First-principles data

* AgYTeSe (Cmm2, no. 35): HSE computed band gap 1.35 eV
* Cs2Ni3PuF12 (C2/m): r²SCAN+U computed band gap 0.92 eV
* Cs2Y2US6 (cesium yttrium uranium sulfide) (C2/m, no. 12): HSE computed band gap 2.84 eV
* elpasolite YKCs2F6: HSE computed band gap 8.77 eV
* GeO2 (C2221, no. 20): HSE computed band gap 5.51 eV; vs experiment: GeO2 (rutile, P42/mnm): band gap 4.6 eV (single crystal, spectroscopic ellipsometry)
* Al2GeS4 (Cccm, no. 66): r²SCAN computed band gap 2.40 eV
* Fe2PaHfO8 (iron protactinium hafnium oxide) (I-4m2, no. 119): HSE computed band gap 0.00 eV
* PdCl3 (palladium chloride) (C2/c, no. 15): HSE computed band gap 1.35 eV
* VS2 (vanadium sulfide) (Fmm2, no. 42): HSE computed band gap 0.73 eV
* CuSc5Te8 (copper scandium telluride) (F-43m, no. 216): HSE computed band gap 1.20 eV
* LiIr (P-6m2): HSE computed band gap 0.00 eV
* La-Co-Ga compound La4Co3Ga16 (P4/mmm, no. 123): r²SCAN computed band gap 0.00 eV
* CuNi2S4 (copper nickel sulfide) (Cmmm, no. 65): HSE computed band gap 0.00 eV
* MnCl2·2H2O (C2/m, no. 12): HSE computed band gap 5.37 eV
* CuPO3 (R-3, no. 148): HSE computed band gap 3.59 eV
* CeSe2Cl2 (C2/m): HSE computed band gap 1.26 eV
* Ni5(TeO3)4Br2 (C2/c): HSE computed band gap 3.94 eV
* K5SbO5 (C2, no. 5): HSE computed band gap 2.86 eV
* RbLi4NbO5 (P-1): r²SCAN computed band gap 4.47 eV
* C8H10N4Se2 (C2/c, no. 15): r²SCAN+rVV10 computed band gap 2.24 eV
* wurtzite InAs (P63mc): HSE computed band gap 0.47 eV; vs experiment: InAs (wurtzite, P63mc): band gap 0.44 eV (nanostructure, 300 K, polarized photocurrent spectroscopy)
* Sr4MnRuO8 (Cmmm): HSE computed band gap 1.38 eV
* AgBiO3 (silver bismuth oxide) (C2/m, no. 12): HSE computed band gap 0.16 eV; vs experiment: AgBiO3 (R-3): optical gap 0.8 eV (diffuse reflectance)
* Rb2ReO2F4 (C2/m): HSE computed band gap 3.40 eV